Calculated properties

rubidium actinium plutonium oxide (Rb4Ac3PuO8) [R-3m, rhombohedral]
functional: r²SCAN shifted to the HSE06 gap
long-wavelength refractive index: 1.86
electronic part of the relative permittivity (εel): 3.48
index of refraction n for 589 nm light: 1.93
Δn(λ → ∞): 0.091
birefringence at a wavelength of 589 nm: 0.123
E_onset (direct absorption, α = 1/μm): 2.49 eV

ClLa3O8Si2 [C2/c, monoclinic]
functional: r²SCAN shifted to the HSE06 gap
long-wavelength refractive index: 1.81
electronic part of the relative permittivity (εel): 3.28
index of refraction n for 589 nm light: 1.83
Δn(λ → ∞): 0.026
birefringence at a wavelength of 589 nm: 0.027
Abbe no.: 58

ZnAl2GeN4 [I-42m]
functional: r²SCAN shifted to the HSE06 gap
long-wavelength refractive index: 2.12
electronic part of the relative permittivity (εel): 4.52
index of refraction n for 589 nm light: 2.17
Δn(λ → ∞): 0.008
birefringence at a wavelength of 589 nm: 0.007
Abbe no.: 33

C12H11NO6 [P-1, triclinic]
functional: r²SCAN+rVV10 shifted to the HSE06 gap
long-wavelength refractive index: 1.84
electronic part of the relative permittivity (εel): 3.37
index of refraction n for 589 nm light: 1.96
Δn(λ → ∞): 0.555
birefringence at a wavelength of 589 nm: 0.783
E_onset (direct absorption, α = 1/μm): 3.16 eV

rubidium sodium gold fluoride (Rb2NaAuF6) [I4/m, tetragonal]
functional: r²SCAN shifted to the HSE06 gap
long-wavelength refractive index: 1.54
electronic part of the relative permittivity (εel): 2.37
index of refraction n for 589 nm light: 1.56
Δn(λ → ∞): 0.111
birefringence at a wavelength of 589 nm: 0.120
Abbe no.: 36

C14H12N4PbS2 [Pc, monoclinic]
functional: r²SCAN+rVV10 shifted to the HSE06 gap
long-wavelength refractive index: 1.86
electronic part of the relative permittivity (εel): 3.46
index of refraction n for 589 nm light: 1.91
Δn(λ → ∞): 0.250
birefringence at a wavelength of 589 nm: 0.279
Abbe no.: 22

barium tin telluride (BaSn2Te3) [P-3m1, trigonal]
functional: r²SCAN+rVV10 shifted to the HSE06 gap
long-wavelength refractive index: 3.88
electronic part of the relative permittivity (εel): 15.0
index of refraction n for 589 nm light: 5.59
Δn(λ → ∞): 0.261
birefringence at a wavelength of 589 nm: 0.764
E_onset (direct absorption, α = 1/μm): 1.41 eV

Rb2GeB4O9 [P21]
functional: r²SCAN shifted to the HSE06 gap
long-wavelength refractive index: 1.56
electronic part of the relative permittivity (εel): 2.42
index of refraction n for 589 nm light: 1.57
Δn(λ → ∞): 0.024
birefringence at a wavelength of 589 nm: 0.025
Abbe no.: 75

RhSeF [C2/m]
functional: r²SCAN+rVV10 shifted to the HSE06 gap
long-wavelength refractive index: 2.89
electronic part of the relative permittivity (εel): 8.34
index of refraction n for 589 nm light: 3.38
Δn(λ → ∞): 0.613
birefringence at a wavelength of 589 nm: 0.965
E_onset (direct absorption, α = 1/μm): 2.06 eV

francium sodium antimonide (Fr2NaSb) [P6_3/mmc, hexagonal]
functional: r²SCAN+rVV10 shifted to the HSE06 gap
long-wavelength refractive index: 2.75
electronic part of the relative permittivity (εel): 7.54
index of refraction n for 589 nm light: 2.94
Δn(λ → ∞): 0.109
birefringence at a wavelength of 589 nm: 0.729
E_onset (direct absorption, α = 1/μm): 0.98 eV

bismuth scandium indium oxide (BiScIn2O6) [R3, rhombohedral]
functional: r²SCAN shifted to the HSE06 gap
long-wavelength refractive index: 2.19
electronic part of the relative permittivity (εel): 4.80
index of refraction n for 589 nm light: 2.27
Δn(λ → ∞): 0.058
birefringence at a wavelength of 589 nm: 0.059
Abbe no.: 20

rhombohedral lanthanum cobalt manganite
functional: r²SCAN+U shifted to the HSE06 gap
long-wavelength refractive index: 2.44
electronic part of the relative permittivity (εel): 5.94
index of refraction n for 589 nm light: 2.64
Δn(λ → ∞): 0.045
birefringence at a wavelength of 589 nm: 0.044
E_onset (direct absorption, α = 1/μm): 3.01 eV
experimental value: La2CoMnO6 (monoclinic double perovskite, P21/c): electronic permittivity = 3.84 (ceramic, 300 K, infrared reflectivity)

dysprosium yttrium nitride (DyYN2) [P4/mmm, tetragonal]
functional: r²SCAN shifted to the HSE06 gap
long-wavelength refractive index: 3.00
electronic part of the relative permittivity (εel): 8.98
index of refraction n for 589 nm light: 2.96
Δn(λ → ∞): 0.005
birefringence at a wavelength of 589 nm: 0.003
E_onset (direct absorption, α = 1/μm): 1.30 eV

manganese zirconium selenide (MnZrSe3) [P2_1/m, monoclinic]
functional: r²SCAN+rVV10 shifted to the HSE06 gap
long-wavelength refractive index: 3.40
electronic part of the relative permittivity (εel): 11.5
index of refraction n for 589 nm light: 4.14
Δn(λ → ∞): 0.370
birefringence at a wavelength of 589 nm: 1.419
E_onset (direct absorption, α = 1/μm): 0.95 eV

lithium iron chromium oxide (Li2FeCrO4) [P-1, triclinic]
functional: r²SCAN+U shifted to the HSE06 gap
long-wavelength refractive index: 2.08
electronic part of the relative permittivity (εel): 4.32
index of refraction n for 589 nm light: 2.16
Δn(λ → ∞): 0.194
birefringence at a wavelength of 589 nm: 0.245
Abbe no.: 15

C8H18N3OP [P-1, triclinic]
functional: r²SCAN+rVV10 shifted to the HSE06 gap
long-wavelength refractive index: 1.59
electronic part of the relative permittivity (εel): 2.52
index of refraction n for 589 nm light: 1.60
Δn(λ → ∞): 0.032
birefringence at a wavelength of 589 nm: 0.035
Abbe no.: 64